DFT results

Li<sub>3</sub>Mg<sub>5</sub>GeSb<sub>3</sub> (space group R3m), neutral Mg vacancy, at the Mg-rich extreme by DFT-r2SCAN -> defect formation enthalpy ΔH<sub>f</sub> 1.93 eV
Cu<sub>4</sub>O<sub>3</sub> (space group I4<sub>1</sub>/amd) by DFT-r2SCAN -> mean atomic volume 11.8 Å³ per atom [observed: volume = 12.09 Å³/atom (diffraction)]
potassium calcium bromide (KCaBr<sub>3</sub>) (space group Pnma) by r2SCAN+rVV10 -> E<sub>f</sub> -2.20 eV per atom
Mn6Rh5Ga (space group Cmmm) by DFT-r2SCAN -> theoretical density 9.18 g/cm^3, signed distance to the hull of all other phases (positive above) 4 meV/atom, cohesive energy (E<sub>coh</sub>) 4.61 eV per atom, total DOS at the Fermi energy 0.47 per eV per atom
NiTi2O5 (space group Cmcm) by r2SCAN+U -> ⟨γ⟩_Wulff 0.873 J/m^2, area fraction of the dominant facet family in the Wulff shape 47 %, ECS flatness 1.15, Wulff shape elongation 1.08, equilibrium morphology sphericity 0.86, formation energy of a 5-nanometer particle -2.669 eV per atom
LuBi17In6O36 (space group P1) by r2SCANh -> computed band gap with SOC 3.05 eV, theoretical density 8.48 g/cm^3, signed distance to the hull of all other phases (positive above) 70 meV/atom
SrCu<sub>2</sub>GeS<sub>4</sub> (space group P3<sub>2</sub>21), gap: HSE06, wavelength: 589, thickness: 500 by an independent-particle absorption spectrum (r2SCAN, shifted to HSE06's gap) -> computed absorption onset offset E<sub>onset</sub> − E<sub>g</sub> 0.07 eV, n(589 nm) 2.67, refractive-index anisotropy at 589 nm 0.014
GdHCl<sub>2</sub> (space group P2<sub>1</sub>/m) by r2SCAN+rVV10 -> net magnetization 0.00 μB per atom
La23TaAl72 (space group P-6m2), no spin by DFT-r2SCAN -> theoretical density 4.17 g/cm^3, cohesive energy (E<sub>coh</sub>) 4.17 eV per atom, total DOS at the Fermi energy 0.355 per eV per atom
Pb<sub>7</sub>Ti<sub>16</sub>O<sub>46</sub>(CO<sub>2</sub>) (space group C2/m) by B3LYP -> computed direct band gap 2.69 eV, computed band gap with SOC 2.58 eV, theoretical density 5.56 g/cm^3, signed distance to the hull of all other phases (positive above) 97 meV/atom
GaSiSe (space group R-3m) by DFT-r2SCAN -> theoretical density 4.09 g/cm^3, signed distance to the hull of all other phases (positive above) 3 meV/atom, cohesive energy (E<sub>coh</sub>) 3.80 eV per atom
Gd3WO6(BO3) (space group P63), (11-20) surface by DFT-r2SCAN -> E<sub>surf</sub> 1.08 J/m^2
rubidium ozonide (RbO<sub>3</sub>) (space group P2<sub>1</sub>) by DFT-HSE06 -> computed band-gap energy 3.22 eV
Sc<sub>4</sub>TiN<sub>5</sub> (space group I4/mmm), (001)-oriented surface by DFT-r2SCAN (remark: on the first side of (001), N next to Sc, H to N) -> r2SCAN energy of NH<sub>3</sub> fragments coadsorbed on neighboring sites -0.17 eV
K<sub>4</sub>Sn<sub>2</sub>Si<sub>3</sub>O<sub>12</sub> (space group R-3c) by DFT-r2SCAN -> computed direct band gap 3.76 eV
CaPb7Ti12O32 (space group Cm), (001) surface by r2SCAN+rVV10 -> E<sub>surf</sub> 0.30 J/m^2